First-principles data

- tetragonal MnNi2 (I41/amd): DFT-r2SCAN volume 12 Å^3/atom
- RbCr4O8 (I4/m): r2SCAN+U formation enthalpy -2.2 eV per atom
- cubic NiCu7 (Fm-3m): DFT-r2SCAN compression modulus 172 GPa
- monoclinic Mg3ZnO4 (Cm): DFT-r2SCAN formation enthalpy -2.6 eV per atom
- hexagonal LiSiB (P63mc): DFT-r2SCAN formation enthalpy -0.1 eV per atom
- tetragonal W2B (I4/mcm): DFT-r2SCAN net spin moment 0.0 Bohr magnetons per atom
- NaCu(SO4)F (C2/c): r2SCAN+U density 3.61 g/cc, E_compound − E_competing phases -10 meV per atom
- CaMgGeO4 olivine: DFT-r2SCAN density 3.73 g/cc, E_compound − E_competing phases 0 meV per atom, cohesive energy of the solid 5.40 eV per atom
- tetragonal ThRu2Si2(0 0 1) surface (I4/mmm): DFT-r2SCAN surface energy per unit area 1.6 J/m²
- InAl2P3 (Cc): DFT-r2SCAN rigidity modulus 45 GPa, Young's modulus (Y) 115 GPa
- cubic CuSc5S8(3 1 1) surface (F-43m): DFT-r2SCAN surface energy per unit area 0.6 J/m²
- beta-LiGaO2: G₀W₀@r2SCAN (with r2SCAN's spin-orbit coupling added) calculated lowest direct energy gap at the G0W0 level including spin–orbit interaction 6.15 eV, lowest direct bandgap relative to the fundamental bandgap (one-shot GW with spin-orbit interaction) 0.00 eV
- Mn4Fe2Ga3 (I4/mmm), (109) surface: DFT-r2SCAN surface energy per unit area 1.5 J/m²
- tetragonal Sr2CaF6 (I4/mmm): DFT-HSE06 calculated minimum direct band gap 9.19 eV
- L12 FePd3, transition: Curie: r2SCAN disordered spins mean-field TC from the disordered local moment (DLM) state 828 K
- Fe6Ga (C2/m), (40-1) surface: DFT-r2SCAN work function 4.7 eV
- rutile SnO2 (P42/mnm): r2SCAN+rVV10 volume 12 Å^3/atom; vs experiment: volume 11.92 Å³/atom (diffraction)
- tetragonal Ga2GeTe (I-42d): DFT-PBEsol net spin moment 0.0 Bohr magnetons per atom
- trigonal Ti3TaAl2C2 (P3m1): DFT-r2SCAN formation enthalpy -0.8 eV per atom
- CoPO4 (Cc): r2SCAN+U+rVV10 density 2.88 g/cc, E_compound − E_competing phases 104 meV per atom
- tetragonal Fe3Ni4Al (I4/mmm): r2SCAN+DMFT at 600 K with a fixed double counting, paramagnetic DMFT spectral gap in the paramagnetic state 0.0 eV, DMFT local moment μ_loc (instantaneous) 2.574 μ_B, DMFT local moment m_loc on long timescales 2.21 μ_B
- tetragonal FeTiSbO6(1 0 0) surface (P42nm): r2SCAN+U surface energy per unit area 1.2 J/m²
- HfPtGa (Pnma): DFT-r2SCAN calculated E_gap 0.0 eV
- hexagonal Mg3Pd (P63/mmc): DFT-r2SCAN rigidity modulus 20 GPa, Young's modulus (Y) 53 GPa
- trigonal NiAsO3(10-10) surface (P-31m): r2SCAN+U surface energy per unit area 0.8 J/m²
- cubic Fe4AlSn (F-43m): DFT-r2SCAN volume 14 Å^3/atom
- half-Heusler TiPtGe: DFT-HSE06 calculated E_gap 1.6 eV
- Ta2BeSi (P21/m): DFT-r2SCAN formation enthalpy -0.6 eV per atom
- monoclinic Al4GeO8 (C2/m): DFT-HSE06 calculated minimum direct band gap 6.01 eV, calculated band gap with SOC 5.95 eV
- tetragonal Fe2MnAl(1 1 2) surface (I4/mmm): DFT-r2SCAN surface energy per unit area 1.9 J/m²
- tetragonal Zr4CuGa (I422): DFT-r2SCAN rigidity modulus 36 GPa, Young's modulus (Y) 99 GPa
- cubic ZrRhAs (F-43m): DFT-r2SCAN volume 19 Å^3/atom